compound, space group, case, theory, remark, result, experiment
cubic Cl3 Cu4 I1, No. 215, "-3% equibiaxial strain in (111), other strain components zero", MACE-MPA-0 (machine-learned potential), -, strain energy per atom 11.45 meV per atom; mean in-plane stress (negative in compression) -2.903 GPa, -
h-BN, -, +2.4% uniaxial strain parallel to [11-20], rev-vdW-DF2, -, strain energy per atom 12.76 meV per atom; applied uniaxial stress (σ > 0 for tension) 19.00 GPa, -
rhombohedral FeF₃, No. 167, -, PBEsol, -, volume 13.0 A^3/atom, volume 12.98 Å³/atom (diffraction)
rhombohedral O6 Ti3 V1, No. 146, -, PBEsol, -, volume 10.1 A^3/atom, -
trigonal Ba2 Ca1 O9 Ti3, No. 164, -, PBEsol, -, lowest zone-center optical phonon frequency (negative if imaginary) -151.7 cm-1; ε_∞ (isotropic average) 6.593; direction-averaged n(0) 2.568, -
rhombohedral Au1 F1 Lu1 P1, No. 160, -, revPBE+D3(BJ), -, DOS within ~0.2 eV of E_F 0.281 states/eV per atom; mean Fermi speed 3.269 10⁵ m/s, -
4H-SiC, No. 186, at 3 GPa, PBE+D4, -, volume 10.1 A^3/atom, SiC (R3m) at ambient pressure: volume 10.35 Å³/atom (diffraction)
HfSSe, R3m, -1.2% uniaxial strain along [1-100], PBE+D3(BJ), -, strain energy per atom 1.274 meV per atom; applied uniaxial stress (σ > 0 for tension) -1.433 GPa, -
rhombohedral Co1 Mn1 Ni2, No. 160, -, MACE-MPA-0 (machine-learned potential), -, E_f 0.03 eV per atom, -
Rb2SrBaBr6, P21/c, -, r2SCAN, -, directionally averaged hole effective mass (harmonic mean) 1.614 m_e, -
trigonal Al4 S1 Se1 Te2, No. 156, -, r2SCAN+rVV10, -, calculated minimum vertical band gap 1.728 eV, -
tetragonal ZrO₂, -, -, r2SCAN, -, volume 11.3 A^3/atom, volume 11.16 Å³/atom (diffraction)
rhombohedral O3 Sn1 Zn1, No. 155, -, PBE+D3(BJ), -, calculated minimum vertical band gap 1.072 eV, "O3 Sn1 Zn1 (R-3): band gap 3.7 eV (powder, optical absorption)"
tetragonal O3 Pb1 Sn1, No. 99, -, PBEsol, -, E_f -1.45 eV per atom, -
trigonal Mg8 S7 Se1, No. 156, "+1% uniaxial deformation along [0001], cell otherwise fixed", PBEsol, -, directionally averaged hole effective mass (harmonic mean) 0.695 m_e; strain energy per atom 0.631 meV per atom; applied uniaxial stress (σ > 0 for tension) 0.897 GPa, -
rhombohedral Sb2 W3 Zr3, No. 155, -, PET-MAD-S 1.6 (machine-learned potential), without LO-TO splitting, highest Γ-point phonon frequency 236 cm-1, -
orthorhombic Al1 Bi1 Ga1 P1, No. 25, constrained to the GaAlPSb lattice, PET-OMat-S (machine-learned potential), -, G_Hill 31.36 GPa; VRH-averaged elastic modulus E 81.19 GPa; ν (Hill average) 0.294; isotropic aggregate V_P 4.407 km/s; transverse sound velocity v_t of the polycrystalline aggregate 2.379 km/s; Debye temperature from elastic constants 269.6 K, -
2H-Au, -, "biaxial ε_∥ = +1.6%, (11-20) plane", PBE, -, lowest zone-center optical phonon frequency (negative if imaginary) 30.98 cm-1, -
monoclinic Al1 In1 N3 Y1, No. 4, -, r2SCAN, -, directionally averaged hole effective mass (harmonic mean) 1.892 m_e, -
MgRuPBi, R3m, -, PBE, -, mass density 6.865 g cm⁻³; ⟨d_NN⟩ 2.563 angstrom; cell parameter a 3.661 angstrom; c 22.84 angstrom; avg. NN distance at the Mg site (13 neighbors) 3.339 angstrom, -
In5P4As, Imm2, -1.5% uniaxial strain along [010], PBE, -, longest P bond length in the first coordination shell 2.588 angstrom; average lateral strain 0.397 %, -
defect chalcopyrite CdAl2Te4, I-4, -1% uniaxial strain along [100], PBE0@PBE, -, calculated minimum vertical band gap 2.973 eV, -
monoclinic C1 Mo1 N1 Ti1, No. 6, -, MACE-MPA-0 (machine-learned potential), -, E_f -0.78 eV per atom, -
trigonal S3 Se5 W4, No. 156, "biaxial ε_∥ = -2%, (0001) plane", GFN1-xTB (tight binding), doubtful: it relaxed to a cell whose proportions differ from the given one's by over 8%, directionally averaged hole effective mass (harmonic mean) 1.233 m_e; strain energy per atom 10.26 meV per atom; mean in-plane stress (negative in compression) -4.690 GPa, -